Calculated properties

Cs$_3$O$_4$Sb (space group Imm2) | PET-MAD-S 1.6+D3(BJ) (machine-learned potential) | volume: 26 Å³ per atom
ZrNi2Si2 (space group I4/mmm), +1% biaxial strain in the (001) plane | r²SCAN | volume: 14 Å³ per atom [experimental value: unstrained ZrNi2Si2 (I4/mmm): volume 13.61 Å³/atom (diffraction)]
NaO$_9$Pb$_3$Ta$_2$ (space group P$\bar{3}$m1) | PBEsol | volume: 14 Å³ per atom
Ba2Cu3O5 (space group Cmmm) | PBEsol | volume: 15 Å³ per atom
Au$_2$InSn (space group Pmmn), started as P21/m | PBEsol | volume: 22 Å³ per atom
Al$_5$As$_2$NSb$_2$ (space group Cm), at 1 GPa | r²SCAN | volume: 23 Å³ per atom
O$_3$SSi$_2$ (space group C2), C2 order with 38% unlike pairs | SevenNet-l3i5 (machine-learned potential) | volume: 17 Å³ per atom
HfMgOSc$_2$ (space group P4/mmm) | PBEsol | volume: 17 Å³ per atom
rutile O$_2$V (space group P4$_2$/mnm), +1.2% uniaxial strain along [110] | SevenNet-l3i5 (machine-learned potential) | volume: 10 Å³ per atom [experimental value: unstrained O2V (P42/mnm): volume 9.77 Å³/atom (diffraction)]
Rb$_2$S$_4$Sn$_2$Sr (space group C2/m), +2% biaxial strain in the (001) plane | r²SCAN | volume: 31 Å³ per atom
Ge$_2$NpRh$_2$ (space group I4/mmm), +4.5% uniaxial strain along [001] | MACE-MPA-0 (machine-learned potential) | volume: 18 Å³ per atom
CuGaSi2O6 (space group R3), +2% biaxial strain in the (0001) plane | r²SCAN | volume: 9 Å³ per atom
Mg$_4$SSe$_4$Zn (space group P1), -2% uniaxial strain along [001] | PBEsol | volume: 24 Å³ per atom
Al$_5$CoPd$_3$Pt (space group Pmm2) | HSE06 (remark: doubtful) | volume: 14 Å³ per atom
Y4Hf2As5P (space group Cm), +2.4% uniaxial strain along [010] | r²SCAN | volume: 23 Å³ per atom
MnNi$_4$ (space group I4/m) | r²SCAN | volume: 11 Å³ per atom
Hf$_2$NbO$_8$Zr (space group P$\bar{4}$2m) | LAK | volume: 11 Å³ per atom
Cd$_2$Mg$_5$S$_7$ (space group R3m) | PBEsol | volume: 23 Å³ per atom
LuZn$_4$ (space group I4/mmm) | HSE03 | volume: 17 Å³ per atom
Zr4Ti4Ag3Hg (space group I4mm) | rVV10 | volume: 20 Å³ per atom
Co5Ir (space group P4/mmm) | PBEsol | volume: 11 Å³ per atom
Sn5SSe5Te4 (space group P3m1), -2% biaxial strain in the (0001) plane | r2SCAN+D3(BJ) | volume: 28 Å³ per atom
ScPtAgAl (space group F-43m) | MACE-MPA-0 (machine-learned potential) | volume: 17 Å³ per atom
C$_2$H$_6$Br$_5$SeTa (space group Cmc2$_1$), at 1 GPa | vdW-DF-cx | volume: 18 Å³ per atom